Q: What does DFT (r2SCAN) give for LiGdO2 (P21/c)?
A: The total magnetic moment per atom is 0.00 μB per atom.

Task: estimate the DFT (r2SCAN) result for CsCoO3 (P63/mmc).
Answer: total magnetic moment per atom 0.40 μB per atom

Task: estimate the hybrid DFT (HSE06) result for tetragonal K2CdSn4 (I-42m).
Answer: calculated band gap 1.02 eV

Q: What does DD-RSH-CAM with spin-orbit coupling give for Ruddlesden–Popper Cs2SnI2Cl2?
A: The calculated DD-RSH-CAM E_g(min. direct) − E_g(fundamental) is 0.00 eV.

Task: estimate the r2SCAN+U result for monoclinic Li2NiF5 (Cm).
Answer: maximum local magnetic moment 0.92 μ_B, magnetisation μ_0M 0.00 T and energy gain of the FM state over the most stable alternative spin configuration -51.6 meV per magnetic atom

Q: What does DFT (PBE) give for tetragonal CsFeS2 (I-42d)?
A: The volume is 28.8 Å³ per atom.
As measured, CsFeS2 (Immm) has a volume of 28.79 Å³/atom (diffraction).

Task: estimate the DFT (r2SCAN) result for MnNiBe2 (Fm-3m).
Answer: ρ_calc 5.72 g/cc, E_coh 4.17 eV/atom and density of states at the Fermi energy 0.34 per eV per atom

Task: estimate the DFT (r2SCAN) result for orthorhombic NbCoB2 (Pnma).
Answer: maximum local magnetic moment 1.12 μ_B, magnetisation μ_0M 0.00 T, absolute spin polarisation at the Fermi level 0.0 % and energy gain of the FM state over the most stable alternative spin configuration -18 meV per magnetic atom

Task: estimate the DFT (PBEsol) result for PdTa2S6 (C2/m).
Answer: enthalpy of formation -0.89 eV/atom

Q: What does r2SCAN+D4 give for tetragonal LuY2O3Cl3 (P4/nmm)?
A: The volume is 16.5 Å³ per atom.

Q: What does DFT (r2SCAN) give for PdSn3 (Cmce)?
A: The calculated band gap is 0.00 eV.

Q: What does r2SCAN+rVV10 give for tetragonal SnS2 (I-42d)?
A: The volume is 27.1 Å³ per atom.

Q: What does r2SCAN+U give for trigonal CoPO4 (P3121)?
A: The ρ_calc is 3.15 g/cc and the decomposition energy (negative if stable) is 63 meV/atom.

Q: What does DFT (PBE) give for orthorhombic LiLaSn2 (Cmcm)?
A: The volume is 25.5 Å³ per atom.

Task: estimate the hybrid DFT (HSE06) result for rhombohedral ZnMn4S5 (R3m).
Answer: Heyd–Scuseria–Ernzerhof (HSE06) energy gap E_g 3.30 eV

Task: estimate the a fit to the RPA's screening (on r2SCAN's bands) result for cubic Cs2SeCl6 (Fm-3m).
Answer: screening parameter μ 1.24 Å⁻¹